- Ba2GdInSe5 (space group Cmc21), based on the r²SCAN-rVV10 crystal structure: PBE0 calculated E_gap 2.67 eV [measured: band gap 2.24 eV (diffuse reflectance)]